Simulation summary

LDA gives hexagonal RePBr [P$\bar{6}$m2, no. 187] a theoretical band gap of 0.00 eV.
HSE06 gives tetragonal Sn$_3$TiO$_8$ [I$\bar{4}$2m, no. 121] a theoretical band gap of 3.41 eV.
r2SCAN predicts that a two-dimensional structure of NiTa$_2$Te$_5$ has a theoretical band gap of 0.00 eV.
r2SCAN0 predicts that tetragonal ZrHfSrBaO$_6$ [P4/nmm, no. 129] has a theoretical band gap of 6.11 eV.
HSEsol predicts that Hg3SeTe2 [Imm2] (on the lattice of Cd3SeTe2) has a theoretical band gap of 0.00 eV.
PBE0 gives HfTi2SiO8 [Pm] a theoretical band gap of 4.10 eV.
HSE06@PBE gives a sheet of WSeTe (+2.4% biaxial strain in its plane) a theoretical band gap of 1.42 eV.
PBEsol gives tetragonal CrWO$_4$ [P$\bar{4}$2$_1$m, no. 113] (+3% biaxial strain parallel to (110)) a theoretical band gap of 0.00 eV.
HSE06@PBE gives orthorhombic WGeO$_4$ [Pnna, no. 52] ((010)-plane biaxial strain: +1%, cell clamped out of plane) a theoretical band gap of 2.51 eV.
PBE0@PBE predicts that orthorhombic MgCaF$_4$ [Cmc2$_1$, no. 36] has a theoretical band gap of 9.62 eV.
r2SCAN+rVV10 predicts that orthorhombic CuCoSb$_6$ [Pmn2$_1$, no. 31] (+3% axial strain in the [010] direction) has a theoretical band gap of 0.00 eV.
HSE06 gives Hf2ZrSSe5 [P3m1] a theoretical band gap of 0.93 eV.
HSEsol predicts that trigonal Sn$_2$TiS$_2$Se$_4$ [P3m1, no. 156] (-2% axial strain in the [11$\bar{2}$0] direction) (remark: doubtful: the step to a band edge, which was taken from another method's bands, may not hold here) has a theoretical band gap of 0.28 eV.
HSE06 predicts that a two-dimensional structure of CrTiCl$_6$ has a theoretical band gap of 2.02 eV.
Measurements on SiC (F-43m) find a band gap of 2.2 eV (3C, bulk). GLLB-SC gives 3C-SiC a theoretical band gap of 2.50 eV.
mBJ predicts that Sr2HfSnO6 [P4/mmm] (at 5 GPa) has a theoretical band gap of 4.41 eV.
HSE06@PBE predicts that monoclinic LuYSi$_2$O$_7$ [C2, no. 5] has a theoretical band gap of 6.62 eV.
As measured, AgBr (Fm-3m) has a band gap of 2.68 eV (4.2 K, analysis of the indirect optical absorption edge). GW (G₀W₀@LDA) gives rock salt AgBr a theoretical band gap of 1.86 eV.
PBEsol gives Fe6Co2PtNi3 [Pm] (+2.4% biaxial strain in the (001) plane) a theoretical band gap of 0.00 eV.
PBE predicts that rhombohedral TaLi$_2$SbO$_6$ [R3, no. 146] (+0.5% biaxial strain parallel to (0001)) has a theoretical band gap of 3.20 eV.
GW (G₀W₀@PBE) gives trigonal Ge$_3$Si$_5$ [P3m1, no. 156] (-3% biaxial strain parallel to (0001)) a theoretical band gap of 0.51 eV.
Experimentally, HfO2 (P21/c) has a band gap of 6.0 eV (monoclinic, approximate). WC gives monoclinic HfO$_2$ a theoretical band gap of 3.91 eV.
In the lab, TiO2 (C2/m) shows a band gap of 3.0 eV (TiO2 (B), n-type). HSE03 predicts that TiO$_2$(B) has a theoretical band gap of 4.14 eV.
PBEsol+D3(BJ) predicts that a sheet of InGaSSe (-1% uniaxial strain along a shortest lattice vector) has a theoretical band gap of 1.38 eV.
GW (G₀W₀@PBE) predicts that trigonal AlInSeTe [P3m1, no. 156] (+1.6% biaxial strain parallel to (0001)) has a theoretical band gap of 0.83 eV.
HSE06@PBE predicts that GeSi3O8 [C2/m] (+1.5% biaxial strain in the (100) plane) has a theoretical band gap of 5.61 eV.
As measured, Al0.5In0.5N (alloy, wurtzite, P63mc) has an optical gap of 2.56 eV (film, sputtered on sapphire, degenerate n-type 10^20-10^21 cm-3, Burstein-Moss shifted). revPBE predicts that rhombohedral AlInN$_2$ [R3m, no. 160] has a theoretical band gap of 0.73 eV.
vdW-DF-cx predicts that trigonal SnZrHfS$_6$ [P3m1, no. 156] ((0001)-plane biaxial strain: +2.25%, cell clamped out of plane) has a theoretical band gap of 0.78 eV.
PBEsol predicts that trigonal Na$_6$S$_5$O [P31m, no. 157] (-0.5% biaxial strain parallel to (0001)) has a theoretical band gap of 0.89 eV.
PBEsol predicts that tetragonal AlNi$_6$Pd [P4/mmm, no. 123] (-1.6% biaxial strain parallel to (001)) has a theoretical band gap of 0.00 eV.
PBEsol predicts that tetragonal GaScLa$_2$O$_6$ [P4/mmm, no. 123] has a theoretical band gap of 2.84 eV.
r2SCAN gives trigonal NbWTa [P3m1, no. 156] a theoretical band gap of 0.00 eV.